DFT results

Q: What does LDA give for CrCoCl6 [R3, no. 146]?
A: The calculated band gap is 0.84 eV.

Task: estimate the PBEsol result for LuScO3 [I4/mcm, no. 140].
Answer: calculated band gap 2.58 eV

Q: What does HSE06@PBE give for KLiNb2O6 [R3m, no. 160] ((0001) in-plane biaxial strain of +0.8%)?
A: The calculated band gap is 3.90 eV.

Q: What does GW (G0W0 from PBEsol) give for ZrGeO4 [I-4m2, no. 119]?
A: The calculated band gap is 4.56 eV.

Task: estimate the r²SCAN result for WTaO4 [I-4m2] (at 12 GPa, started as F222).
Answer: calculated band gap 0.00 eV

Q: What does rVV10 give for AuAlO2 [P4/mmm, no. 123]?
A: The calculated band gap is 0.00 eV.

Task: estimate the PBE0@PBE result for HfZrO4 [Pc, no. 7].
Answer: calculated band gap 6.68 eV

Task: estimate the HSE06@PBE result for In2AlP3 [I-4m2, no. 119].
Answer: calculated band gap 2.09 eV

Q: What does PBEsol give for a free-standing 2D crystal of Nb2Se3S (biaxial strain ε∥ = +1.5%)?
A: The calculated band gap is 0.00 eV.

Q: What does HSE06@PBE give for CdHgS2 [P-4m2, no. 115] ([110], [001] shear strain component = +2.25%)?
A: The calculated band gap is 1.15 eV.

Q: What does PBE give for Mg2CdZn5Te8 [R3m]?
A: The calculated band gap is 0.91 eV.

Q: What does PBE give for Ca3In2 [P4/mbm, no. 127] (with the lattice vectors of Ca3Hg2)?
A: The calculated band gap is 0.00 eV.

Task: estimate the HSE06@PBE result for KInSe2 [I-42d, no. 122] ((001) in-plane biaxial strain of +1%).
Answer: calculated band gap 2.04 eV
When KInSe2 (C2/c) is measured, the band gap is 2.71 eV (film, UV/visible spectroscopy).

Q: What does rev-vdW-DF2 give for IrSe2 [P-3m1, no. 164] ((0001) in-plane biaxial strain of -1.2%)?
A: The calculated band gap is 0.00 eV.
Experimentally, unstrained IrSe2 (Pnma) has an optical gap of 1.0 eV (300 K, direct, approximate).

Q: What does PBEsol give for Ba2Sn3 [Immm, no. 71] ((010) in-plane biaxial strain of -0.8%)?
A: The calculated band gap is 0.00 eV.

Q: What does HSE06 give for Pb2SnTiO6 [P4mm, no. 99]?
A: The calculated band gap is 2.27 eV.

Q: What does WC give for a sheet of ZrSSe?
A: The calculated band gap is 0.56 eV.

Q: What does HSE06 give for rock-salt ScN (remark: doubtful: the step to a band edge, which was taken from another method's bands, may not hold here)?
A: The calculated band gap is 0.92 eV.
When it is measured, the band gap is 0.9 eV.

Task: estimate the PBEsol result for InSc3O6 [Cm, no. 8].
Answer: calculated band gap 3.36 eV

Q: What does GW (G0W0 from PBEsol) give for ScNbO4 [P-4m2, no. 115]?
A: The calculated band gap is 3.17 eV.
When ScNbO4 (monoclinic wolframite-type, P2/c) is measured, the band gap is 4.8 eV (powder, UV-vis diffuse reflectance).

Task: estimate the B3PW91 result for In2SSe2 [P3m1, no. 156].
Answer: calculated band gap 0.96 eV

Q: What does PBE0 give for Ga3AsSb2 [Imm2]?
A: The calculated band gap is 1.34 eV.

Q: What does LAK give for Au2AgSn [P-6m2, no. 187] ((0001) in-plane biaxial strain of +1%)?
A: The calculated band gap is 0.00 eV.

Q: What does LDA give for Mg4H2O5 [P-3m1, no. 164] (+1% uniaxial strain parallel to [1-100])?
A: The calculated band gap is 4.14 eV.

Task: estimate the PBE result for Pb4Cd4S7Se [Cm, no. 8].
Answer: calculated band gap 1.37 eV

Task: estimate the HSE06@PBE result for ZrCl4 [P2/c] (+0.75% biaxial strain in the (010) plane).
Answer: calculated band gap 5.18 eV

Q: What does vdW-DF-cx give for FeSi-type RuSi [P213, no. 198] (+1.5% uniaxial strain parallel to [111])?
A: The calculated band gap is 0.20 eV.
Experiment gives unstrained RuSi (P213) a band gap of 0.31 eV (activated resistivity).

Q: What does r²SCAN give for Li2Cd5 [P4/mbm, no. 127]?
A: The calculated band gap is 0.00 eV.

Task: estimate the LDA result for rhombohedral InSe (remark: doubtful: the gap is so narrow that the bands may be crossed or inverted).
Answer: calculated band gap 0.10 eV
Experiment gives it a band gap of 1.25 eV (γ, single crystal, 298 K, PL peak energy, exfoliated multilayer flake about 20 nm thick, photoluminescence).

Task: estimate the HSE06@PBE result for In3GaSe2S2 [P3m1, no. 156] ((0001) in-plane biaxial strain of -3%).
Answer: calculated band gap 1.90 eV

Task: estimate the PBE result for In2GaAsSb2 [P3m1, no. 156] (at p = 6 GPa).
Answer: calculated band gap 0.00 eV

Q: What does HSE06+D3(BJ) give for AgAu2N [P4/mmm, no. 123] ((001) in-plane biaxial strain of -1%)?
A: The calculated band gap is 0.53 eV.